First-principles data

Task: estimate the GW (G₀W₀@r2SCAN) result for TaZn2N3 (Cmc2_1, No. 36) (start: r²SCAN).
Answer: computed band-gap energy 3.65 eV
As measured, TaZn2N3 (alloy, P63mc) has a band gap of 2.4 eV (film, UV-Vis absorption).

Task: estimate the GW (G₀W₀@r2SCAN) result for NbLiOF4 (C2, No. 5).
Answer: computed band-gap energy 7.95 eV

Task: estimate the HSE06 hybrid DFT result for Mg2SBr2 (P-3m1, No. 164).
Answer: computed band-gap energy 4.95 eV

Task: estimate the r2SCAN+rVV10 result for CdLa2Se4 (I-42d, No. 122).
Answer: total magnetic moment per atom 0.00 μB/atom

Task: estimate the r2SCAN+rVV10 result for NaKH2 (I4_1/amd, No. 141).
Answer: V/N 18.0 Å3/atom

Q: What does HSE06 hybrid DFT give for CsHBr2 (Cmce, No. 64)?
A: The computed band-gap energy is 5.80 eV.

Task: estimate the linear response in r2SCAN result for Sn4YAs5 (I4/m, No. 87).
Answer: EPC constant λ 0.60

Task: estimate the PET-OMat, Reuss's bound at 300 K (on a structure that the potential relaxed and DFT didn't) result for Ca2LaAlO5 (P4mm).
Answer: MLIP-predicted bulk modulus (Reuss average) at 300 K 127 GPa

Task: estimate the r2SCAN meta-GGA result for CuNaTe (P4/nmm, No. 129).
Answer: ε_elec from r2SCAN 7.50

Task: estimate the an independent-particle absorption spectrum (r2SCAN+rVV10, shifted to HSE06's gap) result for InHgY3Cl12 (C2/m, No. 12).
Answer: birefringence value (Δn) at λ = 589 nm 0.162, refractive index at a wavelength of 589 nm 2.08 and computed energy of the absorption threshold above the fundamental gap 0.27 eV

Task: estimate the r2SCAN meta-GGA result for KTmPb2 (P4/mmm) (no spin).
Answer: V/N 30.8 Å3/atom

Task: estimate the r2SCAN meta-GGA result for Pb3BeBa (Pm-3m, No. 221).
Answer: computed band-gap energy 0.00 eV